Simulation summary

Crystal; Symmetry; Case; Functional; Remark; Result; experiment
In5Y3; Cmmm; -; DFT (r2SCAN); -; elastic Debye temperature 248.0 K; -
ordered W0.8Mo0.2N; P-6m2; under biaxial strain of -1.5% in the (11-20) plane; DFT (r2SCAN); doubtful; energy relative to the unstrained cell 12.30 meV/atom; -
Ni2KSb2P2; Immm; -; DFT (r2SCAN); -; volume 22.3 Å³/atom; -
ordered HfS0.5Se1.5; -; 2D sheet; DFT (r2SCAN); -; electron affinity 4.96 eV; -
6R-TaSe2; R3m; +0.5% uniaxial strain along [11-20]; HSE06+D3(BJ); -; theoretical band gap 0.00 eV; unstrained TaSe2 (P63/mmc): band gap = 0 eV (a metal, no gap)
B7N5P2; R3m; under biaxial strain of -0.75% in the (11-20) plane; GFN1-xTB (tight binding); -; theoretical smallest direct gap 1.791 eV; -
MoTa2S4Se2; P-6m2; under biaxial strain of -1.5% in the (0001) plane; TM; -; density of states within about 0.2 eV of the Fermi level 0.572 states/eV per atom; -
SbScO3; R3m; -; DFT-PBEsol; -; formation energy -2.47 eV/atom; -
Ga6NP4As; P3m1; -; rSCAN; -; volume 19.4 Å³/atom; -
Al4S2Se3Te; Pm; -; HSE06+D3(BJ); -; "theoretical smallest direct gap 1.194 eV; median energy of the optical transitions 5.602 eV"; -
Ni3FeV2; P4/mmm; -; DFT-PBEsol; -; "density 8.260 g/cm³; mean distance to the nearest neighbour 2.480 Å; lattice constant a 2.480 Å; lattice constant c 10.91 Å; mean distance from the V site to its 12 nearest neighbours 2.524 Å"; -
Ba2SiSe2S2; P21/m; -; evGW0@PBEsol; -; theoretical smallest direct gap 3.901 eV; -
AlNaSe2; I4/mcm; -; DFT-PBEsol; -; bulk modulus 32 GPa; -
YScCSe; P63mc; -; DFT (r2SCAN); -; volume 18.3 Å³/atom; -
FeRh4ZnSn2; P4/mmm; -; MACE-MPA-0 (machine-learned potential); not the ground state; "shear modulus (Hill average) 37.22 GPa; Young's modulus (Hill average) 104.1 GPa; elastic constant C11 240.1 GPa; elastic constant C12 102.0 GPa; elastic constant C13 168.1 GPa; elastic constant C33 176.6 GPa"; -
Ti2FeS4; Fd-3m; P = 4 GPa; WC; doubtful: so small a gap may close between the k-points; theoretical band gap 0.02 eV; -
NbTa2SbO10; Pm; under biaxial strain of +4.5% in the (010) plane; DFT-PBEsol; -; "energy relative to the unstrained cell 31.63 meV/atom; mean in-plane stress, positive in tension 6.865 GPa"; -
Al3ReZr3Si2; P-62m; uniaxial strain ε = +2% along [0001]; DFT (LDA); -; density of states within about 0.2 eV of the Fermi level 0.570 states/eV per atom; -
C4H12F4O2Se2Sn2; P-1; -; r²SCAN+D3(BJ); -; hole mass (harmonic mean over directions) 2.312 m_e; -
Al7NP6; I-4m2; -; DFT (r2SCAN); -; volume 18.6 Å³/atom; -
BiFr3; P63/mmc; -; PET-MAD-S 1.6 (machine-learned potential); -; formation energy -0.34 eV/atom; -
ordered Ga0.25Al0.75P; Pmm2; under biaxial strain of -1.5% in the (100) plane; GAM; without LO-TO splitting; highest zone-center phonon frequency 454 cm-1; -
Al2CuAgS4; I-42m; under biaxial strain of +1.5% in the (001) plane; DFT (r2SCAN); -; volume 19.8 Å³/atom; -
C3HFTe3; P21/c; P = 4 GPa; r²SCAN+D3(BJ); -; volume 16.8 Å³/atom; -